At the DFT-PBEsol level, Ga3V3As8 (P-6) shows a magnetic moment of 0.06 μB per atom.

At the GW (G0W0@PBEsol) level, GaAlN2 (P3m1) shows a calculated band gap of 4.32 eV.

At the DFT-PBE level, L11 PtCu (remark: doubtful) shows a density of states within about 0.2 eV of the Fermi level of 0.464 states/eV per atom.

According to TPSS, TaNbAsP (Imm2) ((001) in-plane biaxial strain of -3%) has a density of states within about 0.2 eV of the Fermi level of 0.143 states/eV per atom.

According to DFT-PBE, Al3P2As (P3m1) has a volume of 21.7 Å³ per atom.

At the PET-OMAD-S (machine-learned potential) level, Hf3ZrO8 (P-4m2) shows a volume of 10.9 Å³ per atom.

At the DFT-PBEsol level, Li2Sr (Fd-3m) (in the Li2Ca lattice) (remark: doubtful) shows a density of states within about 0.2 eV of the Fermi level of 0.968 states/eV per atom.

According to PET-OMat-S (machine-learned potential), Mo3Ru6Co (P3m1) ((0001) in-plane biaxial strain of -0.75%) has an energy relative to the unstrained cell of 2.463 meV/atom and a mean in-plane stress, positive in tension of -3.783 GPa.

According to MEAM (force field), palladium (at 10 GPa) has a volume of 14.1 Å³ per atom. In the lab, Pd (Fm-3m) at ambient pressure shows a volume of 14.75 Å³/atom (diffraction).

According to MACE-MPA-0 (machine-learned potential), NaCoF4 (Cmmm) (-1.5% biaxial strain in the (001) plane, other dimensions held) has an energy relative to the unstrained cell of 1.650 meV/atom and a mean in-plane stress, positive in tension of -1.308 GPa.

At the DFT-PBE level, Ag2In (Cm) ((001) in-plane biaxial strain of -1.2%) shows a density of states within about 0.2 eV of the Fermi level of 0.273 states/eV per atom, an energy relative to the unstrained cell of 1.844 meV/atom and a mean in-plane stress, positive in tension of -1.157 GPa.

According to PBE+D3(BJ), Mo4S7Se (Cm) (remark: doubtful) has an electron effective mass of 0.57 electron masses.

At the DFT-PBEsol level, La2MoO6 (I-42m) (remark: doubtful) shows a hole mass (harmonic mean over directions) of 2.198 m_e.

According to PBE0@PBE, hexagonal boron nitride ((0001) in-plane biaxial strain of +1.2%) has a calculated smallest direct gap of 5.461 eV. When BN (hexagonal (layered), P63/mmc) is measured, the smallest direct gap is 6.42 eV (film, 300 K, photocurrent excitation spectroscopy).

At the DFT-PBEsol level, SnGeO4 (P-42_1m) shows a lattice constant a of 4.599 Å, a lattice constant c of 6.117 Å, a density of 6.556 g/cm³, a mean distance to the nearest neighbour of 1.927 Å, a shortest distance from O to its first shell of neighbours of 1.903 Å and a longest distance from O to its first shell of neighbours of 2.063 Å.

At the optB88-vdW level, CaTi4Se8 (R-3m) (remark: doubtful) shows a density of states within about 0.4 eV of the Fermi level of 0.534 states/eV per atom.